DFT results

PBE0@PBE run on alpha-cristobalite SiO2 in P41212, (001) surface, 5.3 Å film finished: calculated smallest valence-to-conduction band gap at the same k-point = 6.019 eV; vs experimental value: bulk SiO2 (P42/mnm): optical gap 8.75 eV (single crystal, 290 K, optical absorption threshold)
PBEsol run on CoNiSi₄ in I4₁/amd, (110) facet, 5.7 Å thick film finished: density of states within about 0.2 eV of the Fermi energy = 0.576 states/eV per atom
PBE run on Sn₃SiGe₄ in Cm, biaxially strained by -0.5% in the ordered crystal's own (11-20) plane finished: a = 7.342 angstrom, unit-cell edge length b = 4.297 angstrom, lattice parameter c = 14.11 angstrom
r²SCAN+rVV10 run on SnMoS₂Se₂ in Pm, 2D slab, 2L finished: density of states within about 0.2 eV of the Fermi energy = 0.291 states/eV per atom
r²SCAN run on ZnSb₂O₄ (zinc antimonite) in P4₂/mbc finished: a = 8.537 angstrom, lattice parameter c = 5.958 angstrom; vs experimental value: a = 8.501, c = 5.921 Å (powder, 300 K)
PBE run on Pb₂CdAs₂ in Cmc2₁, (100) facet, 4.5 Å thick film finished: calculated smallest valence-to-conduction band gap at the same k-point = 0.969 eV
PBEsol run on WPSb in Cmc2₁ finished: volume per atom = 18.0 Å^3/atom
r²SCAN run on VWSi₄ in Cmmm, (100) facet, 11.2 Å thick film finished: density of states within about 0.2 eV of the Fermi energy = 0.594 states/eV per atom
RPBE run on O3-NaScO₂ in R-3m, (11-20) facet, 9.4 Å thick film (remark: doubtful: it includes the strain energy of another functional's geometry) finished: surface energy = 1.33 J/m²
WC run on In₂CO in R3m (remark: doubtful) finished: mean magnitude of the group velocity on the Fermi surface = 3.703 10⁵ m/s
PBE+D3(BJ) run on TaMo2S5Se in Cm, sheet, 2 layers finished: nearest-neighbor distance averaged over all atoms = 2.425 angstrom, vertical distance between the top and bottom atoms = 9.270 angstrom, avg. interlayer spacing = 5.963 angstrom
PET-OMat-S (machine-learned potential) run on CoAg in P-6m2 finished: volume per atom = 14.6 Å^3/atom